Calculated properties

DFT (r2SCAN) predicts that orthorhombic Co3Ga2Ge (space group Cmmm) (shear strain of +3.6% between the [100] and [001] directions) (remark: without LO-TO splitting) has a highest zone-center phonon of 273 cm⁻¹.

DFT (r2SCAN) gives cubic Hf2RuCu (space group Fm-3m) (remark: without LO-TO splitting) a highest zone-center phonon of 162 cm⁻¹.

DFT-PBEsol predicts that MgZnHg4Se4Te2 (space group Cm) (at 4 GPa) (remark: without LO-TO splitting) has a highest zone-center phonon of 303 cm⁻¹.

DFT-PBEsol predicts that Na4ZnAs2 (space group R-3m) (-1.6% biaxial strain in the (0001) plane) (remark: without LO-TO splitting) has a highest zone-center phonon of 333 cm⁻¹.

DFT (LDA) predicts that tetragonal Ga3BP4 (space group P-4m2) (remark: without LO-TO splitting) has a highest zone-center phonon of 641 cm⁻¹.

DFT-PBEsol predicts that tetragonal MgSeO4 (magnesium selenate) (space group I-4) (remark: without LO-TO splitting) has a highest zone-center phonon of 886 cm⁻¹.

DFT (r2SCAN) predicts that triclinic ordered InAl0.5Ga0.5BN3 (space group P1) (remark: without LO-TO splitting) has a highest zone-center phonon of 1285 cm⁻¹.

hybrid DFT (HSE06) gives cubic Rb2NaHgF6 (space group Fm-3m) (in the unit cell of Rb2NaZnF6) (remark: without LO-TO splitting) a highest zone-center phonon of 516 cm⁻¹.

DFT (r2SCAN) gives tetragonal BaSr2Zn (space group I4/mmm) (remark: without LO-TO splitting) a highest zone-center phonon of 108 cm⁻¹.

DFT (r2SCAN) predicts that orthorhombic NiSi2 (nickel disilicide) (space group Pnnm) (in the unit cell of PtSi2) (remark: without LO-TO splitting) has a highest zone-center phonon of 354 cm⁻¹.

DFT (r2SCAN) predicts that Mg3BiClI2 (space group Pm) (remark: without LO-TO splitting) has a highest zone-center phonon of 290 cm⁻¹.

PET-OMat-S (machine-learned potential) predicts that L10 NiPt (space group P4/mmm) (remark: without LO-TO splitting) has a highest zone-center phonon of 236 cm⁻¹.

DFT (r2SCAN) gives AlSb (aluminum antimonide) (+2% uniaxial deformation along [110]) (remark: without LO-TO splitting) a highest zone-center phonon of 315 cm⁻¹. Measurements on unstrained AlSb (F-43m) find a highest zone-centre phonon of 319 cm⁻¹ (infrared reststrahlen reflectivity).

MACE-MPA-0 (machine-learned potential) predicts that HfNiGa (space group I4mm) (remark: without LO-TO splitting) has a highest zone-center phonon of 189 cm⁻¹.

PET-OMat-S (machine-learned potential) predicts that cubic NaYOsH6 (space group F-43m) (under an applied pressure of 8 GPa) (remark: without LO-TO splitting) has a highest zone-center phonon of 1955 cm⁻¹.

DFT-PBEsol predicts that orthorhombic ordered Hg0.5Mg0.5S0.75Se0.25 (space group Pmm2) (in the unit cell of Cd2Mg2S3Se) (remark: without LO-TO splitting) has a highest zone-center phonon of 359 cm⁻¹.